Q: What does GFN1-xTB (tight binding) give for As$_{3}$In$_{7}$P$_{4}$ in R3m (R3m ordering, 43% unlike pairs)?
A: The total energy minus that of the R3m configuration in which 29% of pairs are unlike is -2.396 meV/atom.

Q: What does PBEsol give for Nb2Co in P-3m1 (on the lattice of Nb2Ru)?
A: The DOS near E$_{F}$ (about ±0.2 eV) is 0.921 states/eV per atom, the spin polarization near the Fermi level is 33.89 % and the largest single-site spin moment (m$_{max}$) is 1.107 Bohr magnetons.

Task: estimate the r2SCAN result for CsBrCl2 in P63/mmc (+3% biaxial strain in the (0001) plane).
Answer: electron band mass 2.69 m0

Task: estimate the r2SCAN result for Ag$_{2}$Ta in P6$_{4}$22.
Answer: DOS near E$_{F}$ (about ±0.2 eV) 0.555 states/eV per atom

Task: estimate the r2SCAN result for FeRuPt4Ni4 in P4mm (+0.75% biaxial strain in the (110) plane).
Answer: magnetization M 0.78 μB/atom

Q: What does PBEsol give for C$_{3}$Ge$_{3}$Ta$_{5}$Zr in P3m1?
A: The average volume per atom is 16.9 Å3/atom.

Task: estimate the r2SCAN result for MnSe in P$\bar{3}$m1 (ε$_{biax}$ = +1% in the (0001) plane).
Answer: largest single-site spin moment (m$_{max}$) 4.204 Bohr magnetons

Q: What does r²SCAN+D3(BJ) give for SeTe$_{2}$Zr$_{3}$ in C2/m?
A: The average volume per atom is 23.7 Å3/atom.

Experimentally, S2Ta (Fmm2) has a volume of 35.06 Å³/atom (diffraction).
Q: What does HSE06+D3(BJ) give for 1T-S$_{2}$Ta?
A: The average volume per atom is 18.0 Å3/atom.

Q: What does HISS give for HfZrCu2Ga2 in P-6m2 (P-6m2 order with 50% unlike pairs)?
A: The computed band gap is 0.00 eV.

Task: estimate the LDA result for ClCsF$_{6}$ in R$\bar{3}$.
Answer: average volume per atom 15.1 Å3/atom

Task: estimate the GLLB-SC result for Ba2CaAs2 in Ibam.
Answer: electron band mass 0.38 m0

Q: What does r2SCAN give for Al$_{2}$CoIr$_{2}$MnTi$_{2}$ in P$\bar{4}$m2 (remark: doubtful)?
A: The DOS near E$_{F}$ (about ±0.2 eV) is 0.363 states/eV per atom and the largest single-site spin moment (m$_{max}$) is 1.504 Bohr magnetons.

Task: estimate the HSE06 result for HfO$_{6}$Sr$_{2}$Zr in Fm$\bar{3}$m (fixed Sr$_{2}$ZrTiO$_{6}$ cell).
Answer: electron band mass 0.45 m0

Q: What does PBEsol give for Ti2WB2 in P4/mbm?
A: The formation energy per atom is -0.70 eV per atom.

Task: estimate the LAK result for Ni2GeSi in P21 (remark: doubtful: it includes the strain energy of another functional's geometry).
Answer: formation energy per atom -0.09 eV per atom